{"formula": "Ca5In", "sg": "C2/m, #12", "xc": "r2SCAN+SOC", "mean atomic volume [A^3/atom]": 37.5}
{"formula": "Y4LuP5", "sg": "I4/m, #87", "xc": "PET-OMat-S (machine-learned potential)", "mean atomic volume [A^3/atom]": 22.5}
{"formula": "CrNi5C2N2", "sg": "Cm, #8", "case": "under 1.5 GPa pressure", "xc": "DFT (PBEsol)", "mean atomic volume [A^3/atom]": 8.5}
{"formula": "KVF2Cl2", "sg": "P4/mmm", "xc": "MACE-MPA-0 (machine-learned potential)", "mean atomic volume [A^3/atom]": 22.1}
{"formula": "Cs2FeSe2", "sg": "Ibam, #72", "xc": "DFT (PBEsol)", "mean atomic volume [A^3/atom]": 33.8}
{"formula": "Mg2Pt4B", "sg": "Cmmm, #65", "case": "under 3 GPa pressure", "xc": "PET-OMAD-S (machine-learned potential)", "mean atomic volume [A^3/atom]": 14.5}
{"formula": "Sc2ZrTaN4", "sg": "P2/m, #10", "case": "uniaxially strained by +2.25% along [001]", "xc": "DFT (PBEsol)", "mean atomic volume [A^3/atom]": 11.2}
{"formula": "Cs2Sc2Bi2S", "sg": "I4/mmm, #139", "xc": "DFT (PBEsol)", "mean atomic volume [A^3/atom]": 34.0}
{"formula": "simple cubic P", "case": "under 5 GPa pressure", "xc": "r2SCAN+D3(BJ)", "mean atomic volume [A^3/atom]": 13.6, "measured": "P (Cmce) at ambient pressure: volume = 19.03 Å³/atom (293 K, diffraction)"}
{"formula": "YTi2S4I", "sg": "P4/mmm, #123", "case": "under biaxial strain of -3% in the (001) plane", "xc": "r2SCAN meta-GGA", "mean atomic volume [A^3/atom]": 25.2}
{"formula": "Hf3Ti2In3", "sg": "Immm, #71", "xc": "HSE06 hybrid DFT", "mean atomic volume [A^3/atom]": 20.5}
{"formula": "KrF2", "sg": "I4/mmm, #139", "case": "under 4 GPa pressure", "xc": "rVV10", "mean atomic volume [A^3/atom]": 15.7}
{"formula": "VNi", "sg": "R-3m", "xc": "r2SCAN+rVV10", "mean atomic volume [A^3/atom]": 11.7}
{"formula": "BaAg2GeSSe3", "sg": "Cm, #8", "case": "uniaxially strained by -0.75% along [100]", "xc": "SevenNet-0 (machine-learned potential)", "mean atomic volume [A^3/atom]": 27.1}
{"formula": "BaZn2As2", "sg": "P-3m1, #164", "xc": "DFT (PBEsol)", "mean atomic volume [A^3/atom]": 23.4, "measured": "BaZn2As2 (Pnma): volume = 23.19 Å³/atom (diffraction)"}
{"formula": "Ru9Al", "sg": "P-6m2, #187", "case": "under biaxial strain of -1.5% in the (11-20) plane", "xc": "GFN1-xTB (tight binding)", "mean atomic volume [A^3/atom]": 13.6}
{"formula": "Y4CoCuS2", "sg": "Amm2, #38", "case": "under biaxial strain of +3% in the (001) plane", "xc": "DFT (PBEsol)", "mean atomic volume [A^3/atom]": 21.1}
{"formula": "rock-salt GaP", "sg": "Fm-3m, #225", "xc": "r2SCAN meta-GGA", "mean atomic volume [A^3/atom]": 16.7, "measured": "GaP (F-43m): volume = 20.24 Å³/atom (diffraction)"}
{"formula": "SbAs", "sg": "Imm2, #44", "xc": "rev-vdW-DF2", "mean atomic volume [A^3/atom]": 26.0, "measured": "SbAs (R-3m): volume = 25.35 Å³/atom (diffraction)"}
{"formula": "Fe7Co5PtNi", "sg": "P4mm, #99", "xc": "MACE-MPA-0 (machine-learned potential)", "mean atomic volume [A^3/atom]": 12.0}
{"formula": "Ga2AlN2P", "sg": "Imm2", "case": "+1% biaxial strain in the (010) plane", "xc": "PET-MAD-S 1.6 (machine-learned potential)", "mean atomic volume [A^3/atom]": 13.9}
{"formula": "In3Ga3P5As", "sg": "P3m1, #156", "case": "uniaxially strained by -1% along [1-100]", "xc": "DFT (PBEsol)", "mean atomic volume [A^3/atom]": 23.0}
{"formula": "PtNi2Si4", "sg": "R-3m, #166", "xc": "DFT-LDA", "mean atomic volume [A^3/atom]": 13.3}
{"formula": "CrWN2", "sg": "Pmm2, #25", "case": "under biaxial strain of -1.6% in the (001) plane", "xc": "MACE-MPA-0 (machine-learned potential)", "mean atomic volume [A^3/atom]": 8.9}
{"formula": "orthorhombic BaSi2", "xc": "PET-OMat-S (machine-learned potential)", "mean atomic volume [A^3/atom]": 29.7, "measured": "volume = 29.03 Å³/atom (diffraction)"}
{"formula": "Ce2MnIr2", "sg": "C2/m, #12", "xc": "PET-OMat-S (machine-learned potential)", "mean atomic volume [A^3/atom]": 20.6}
{"formula": "Pt2PdNi3", "sg": "P3m1, #156", "xc": "EAM (force field)", "mean atomic volume [A^3/atom]": 13.1}
{"formula": "Pt4CoAl5", "sg": "P4/mmm", "xc": "SevenNet-0 (machine-learned potential)", "mean atomic volume [A^3/atom]": 14.1}
{"formula": "In5P2Bi2Sb", "sg": "C2, #5", "case": "under biaxial strain of +0.75% in the (001) plane", "xc": "r2SCAN meta-GGA", "mean atomic volume [A^3/atom]": 32.4}
{"formula": "Cu5Al4", "sg": "I4/mmm, #139", "xc": "PET-MAD-S 1.6 (machine-learned potential)", "mean atomic volume [A^3/atom]": 13.0}
{"formula": "CuNbO3", "sg": "C2/m, #12", "case": "uniaxially strained by +0.5% along [001]", "xc": "DFT (PBEsol)", "mean atomic volume [A^3/atom]": 13.7, "measured": "unstrained CuNbO3 (C2/m): volume = 13.54 Å³/atom (diffraction)"}
{"formula": "Te2Se", "sg": "R3m", "case": "at 1 GPa", "xc": "HSE06+D3", "mean atomic volume [A^3/atom]": 29.4}